Calculated properties

ZrTi4VN6 (P3m1) | r2SCAN+SOC | DOS within ~0.4 eV of EF 0.472 states/eV per atom
Ca3La2Ba (P4/mmm, #123) | HSE12s | DOS within ~0.4 eV of EF 1.221 states/eV per atom
Al3In3N2As4 (P3m1, #156) | rMS-RPBEl | DOS within ~0.4 eV of EF 0.093 states/eV per atom
nickel diphosphide (NiP2) (P21/c, #14) | GGA-PBEsol | DOS within ~0.4 eV of EF 0.223 states/eV per atom | isotropic shear modulus μ (Hill approximation) 74.93 GPa | isotropic Young's modulus in the Voigt–Reuss–Hill (VRH) scheme 189.6 GPa | relative energy (pyrite phase = 0) 110.7 meV/atom | νH 0.265 | vL (polycrystal) 6.932 km/s
In4AuAgCa6 (I4/mmm, #139) | HSEsol | DOS within ~0.4 eV of EF 0.429 states/eV per atom
V2W2SSe7 (P3m1, #156) | rVV10 | DOS within ~0.4 eV of EF 0.281 states/eV per atom | degree of spin polarisation around EF -29.90 % | isotropic shear modulus μ (Hill approximation) 28.13 GPa | isotropic Young's modulus in the Voigt–Reuss–Hill (VRH) scheme 70.65 GPa | stiffness matrix element C11 157.5 GPa | stiffness matrix element C12 40.88 GPa
TiBaP2 (C2/m, #12) | TM | DOS within ~0.4 eV of EF 0.313 states/eV per atom
Pd5Sr (P6/mmm, #191) | LDA | DOS within ~0.4 eV of EF 0.875 states/eV per atom
TiSn3S6Te2 (P3m1), -4.5% uniaxial strain along [11-20], other dimensions held | r2SCAN+D3(BJ) | DOS within ~0.4 eV of EF 0.275 states/eV per atom | strain energy 18.88 meV/atom | uniaxial stress σ (positive in tension) -5.815 GPa
NiCdLa4O4 (Cmmm, #65) | r2SCAN+rVV10 | DOS within ~0.4 eV of EF 0.456 states/eV per atom
CdMg3Ge8 (R-3m, #166) | r²SCAN | DOS within ~0.4 eV of EF 0.204 states/eV per atom | frequency of the highest optical mode at Γ in the computed cell 270.4 cm⁻¹ | mixing enthalpy with respect to R-3m MgGe2 and R-3m CdGe2 7.661 meV/atom
NiCo4 (I4/m) | BEEF-vdW | DOS within ~0.4 eV of EF 1.130 states/eV per atom | degree of spin polarisation around EF -71.66 % | highest spin magnetic moment among all atomic sites 1.679 μ_B
Ti2TaAl3 (P2/m) | AM05 | DOS within ~0.4 eV of EF 0.709 states/eV per atom
Cs2HgBr (Cmcm) | HSEsol | DOS within ~0.4 eV of EF 0.379 states/eV per atom
AlNbTi6C4 (P-6m2, #187) | r2SCAN+D3(BJ)-ATM+SOC | DOS within ~0.4 eV of EF 0.446 states/eV per atom
IrTi2Si2 (Immm, #71) | optB88-vdW (remark: doubtful: the average over energy may be far from the value at the Fermi level itself, and can even change the other way) | DOS within ~0.4 eV of EF 0.757 states/eV per atom
In6NPSb4 (Pmm2, #25) | HSE06 | DOS within ~0.4 eV of EF 0.057 states/eV per atom
PtAg5 (Pmmm, #47) | vdW-DF-cx | DOS within ~0.4 eV of EF 0.315 states/eV per atom
AlB2-type zirconium diboride | GGA-PBEsol | DOS within ~0.4 eV of EF 0.110 states/eV per atom | isotropic shear modulus μ (Hill approximation) 243.0 GPa | isotropic Young's modulus in the Voigt–Reuss–Hill (VRH) scheme 551.1 GPa | stiffness matrix element C11 586.9 GPa | stiffness matrix element C12 57.03 GPa | stiffness matrix element C13 129.2 GPa; vs measured: shear modulus = 220 GPa (ceramic, >95% dense), Young's modulus = 450 GPa (ceramic), C11 = 568 GPa (hexagonal), C12 = 56.9 GPa (single crystal, 300 K), C13 = 120.5 GPa (single crystal, 300 K)
InPd5 (P2/m, #10) | LDA | DOS within ~0.4 eV of EF 0.908 states/eV per atom
WRuCo4Si4 (Cmmm, #65) | r²SCAN | DOS within ~0.4 eV of EF 0.804 states/eV per atom | frequency of the highest optical mode at Γ in the computed cell 554.2 cm⁻¹
arsenic (As) (P-3m1, #164) | LDA (remark: doubtful: it relaxed to a cell whose proportions differ from the given one's by over 8%) | DOS within ~0.4 eV of EF 0.187 states/eV per atom | frequency of the highest optical mode at Γ in the computed cell 287.2 cm⁻¹
copper carbodiimide (CuCN2) (Cmcm, #63), using the NiCN2 cell parameters | HSE06 (remark: doubtful: a missing or small moment may come from starting with too little spin, or none) | DOS within ~0.4 eV of EF 0.258 states/eV per atom
W2OF8 (C2/m), +3.6% biaxial strain in the (001) plane, other dimensions held | LDA | DOS within ~0.4 eV of EF 0.491 states/eV per atom | strain energy 5.204 meV/atom | average in-plane stress (tensile positive) 1.448 GPa